DFT results

Q: What does r²SCAN give for dipotassium molybdate (Fd-3m) (remark: doubtful: it includes the strain energy of another functional's geometry)?
A: The E_form is -2.26 eV atom⁻¹.
In the lab, K2MoO4 (C2/m) shows a formation enthalpy of -1497.9 kJ/mol.

Q: What does PBE+D3(BJ) give for Al3B5P8 (Pm)?
A: The crystal density is 2.714 g/cc, the average nearest-neighbour interatomic distance is 1.985 Å, the cell length a is 5.796 Å, the b-axis lattice constant is 3.197 Å, the unit cell dimension c is 12.64 Å and the conventional unit-cell parameter β is 91.60 deg.

Q: What does HSE06 give for InGaSb2 (P3m1) (-4.5% uniaxial deformation along [0001]) (remark: doubtful: the step to a band edge, which was taken from another method's bands, may not hold here)?
A: The calculated energy band gap is 0.00 eV.
As measured, unstrained Ga0.5In0.5Sb (alloy, F-43m) has a band gap of 0.34 eV.

Task: estimate the SevenNet-0 (machine-learned potential) result for PtNi2Si6 (P-3m1).
Answer: lowest zone-center optical phonon frequency (negative if imaginary) 30.42 cm-1

Q: What does HSE06 give for PbBr2 (Cmce) (+0.5% biaxial strain in the (001) plane)?
A: The calculated lowest direct bandgap is 3.310 eV.
Experiment gives unstrained PbBr2 (Pnma) a band gap of 4.23 eV (from exciton spectrum).

Q: What does MACE-MPA-0 (machine-learned potential) give for SrHf3O6 (R32)?
A: The volume is 13.0 Å^3/atom.

Q: What does PBE give for ScRuGe (P-62m) (-3.6% biaxial strain in the (0001) plane) (remark: doubtful)?
A: The DOS near EF (about ±0.2 eV) is 0.559 states/eV per atom.

Q: What does PBEsol give for PbPSe3 (P21/c)?
A: The cell length a is 6.941 Å, the b-axis lattice constant is 7.609 Å, the unit cell dimension c is 11.67 Å, the crystal density is 6.222 g/cc, the average nearest-neighbour interatomic distance is 2.380 Å and the conventional unit-cell parameter β is 124.6 deg.
In the lab, PbPSe3 (P21/c) shows a = 6.91, b = 7.66, c = 11.819 Å (on the paper's own axes) and a density of 6.14 g/cm³.

Task: estimate the GW (G0W0@PBE) result for tetragonal zirconium dioxide (under uniaxial strain of -2.25% in the [110] direction, other dimensions fixed).
Answer: calculated energy band gap 5.58 eV
Experiment gives unstrained ZrO2 (tetragonal, P42/nmc) a band gap of 5.8 eV.

Task: estimate the PBEsol result for a sheet of WSe2.
Answer: average nearest-neighbour interatomic distance 2.524 Å, z_max − z_min of the atomic positions 3.349 Å, cell length a 3.270 Å and mean W-site bond distance (CN = 6) 2.524 Å

Task: estimate the vdW-DF-cx result for 1T-platinum diselenide.
Answer: lowest zone-center optical phonon frequency (negative if imaginary) 168.7 cm-1

Q: What does PBEsol give for Cs5RbBr6 (P-3m1)?
A: The shear modulus (VRH average) is 5.82 GPa, the Hill Young's modulus EH is 15.16 GPa, the elastic stiffness constant C11 is 20.12 GPa, the elastic stiffness constant C12 is 7.29 GPa and the elastic stiffness constant C13 is 10.66 GPa.

Task: estimate the r²SCAN result for buetschliite (K2CaC2O6).
Answer: calculated lowest direct bandgap 5.114 eV

Q: What does PBE give for orthorhombic SrCuO2 (biaxially strained by -0.5% in the (001) plane) (remark: doubtful)?
A: The average in-plane stress (tensile positive) is -0.868 GPa.

Q: What does PET-MAD-S 1.6 (machine-learned potential) give for AlB3N4 (Pm)?
A: The volume is 7.6 Å^3/atom.

Q: What does PBEsol give for Ni2GeSi (Pmm2) (+2% (001) biaxial strain, out-of-plane dimension fixed) (remark: doubtful)?
A: The energy difference ΔE with respect to the unstrained lattice is 10.45 meV/atom.

Task: estimate the PBEsol result for LuPb2NbO6 (P4/mmm) (remark: doubtful).
Answer: conduction-band effective mass 0.46 m_e

Q: What does PBEsol+D3 give for InAl5N6 (P31m)?
A: The volume is 11.1 Å^3/atom.

Q: What does PBE give for ferroelectric lithium tantalate (biaxially strained by +3.6% in the (0001) plane)?
A: The cell length a is 5.380 Å, the unit cell dimension c is 13.67 Å, the crystal density is 6.858 g/cc, the average nearest-neighbour interatomic distance is 1.991 Å, the shortest center-to-vertex distance in the Li coordination polyhedron is 2.208 Å and the d_max from Li to its first coordination shell is 2.321 Å.
As measured, unstrained LiTaO3 (R3c) has a = 5.154, c = 13.783 Å (single crystal) and a density of 7.454 g/cm³.

Task: estimate the PET-OMat-S (machine-learned potential) result for a nanosheet of indium monoselenide (in-plane εxx = εyy = -1.5%).
Answer: energy difference ΔE with respect to the unstrained lattice 3.259 meV/atom and average in-plane stress σ2D (+ tensile, − compressive) -0.988 N/m

Task: estimate the PET-OMat-S (machine-learned potential) result for LiCu2P2 (I4/mmm) (+1.2% uniaxial deformation along [001]).
Answer: volume 14.4 Å^3/atom
Measurements on unstrained LiCu2P2 (I4/mmm) find a volume of 14.43 Å³/atom (diffraction).

Task: estimate the PBEsol result for TaIrO4 (Pmmm).
Answer: DOS near EF (about ±0.4 eV) 0.372 states/eV per atom

Q: What does PBE give for a nanosheet of Hf2TiS6 (in-plane εxx = εyy = +0.75%)?
A: The EA is 5.81 eV.

Task: estimate the PBEsol result for Ti2Nb2MoN5 (Cm).
Answer: volume 9.9 Å^3/atom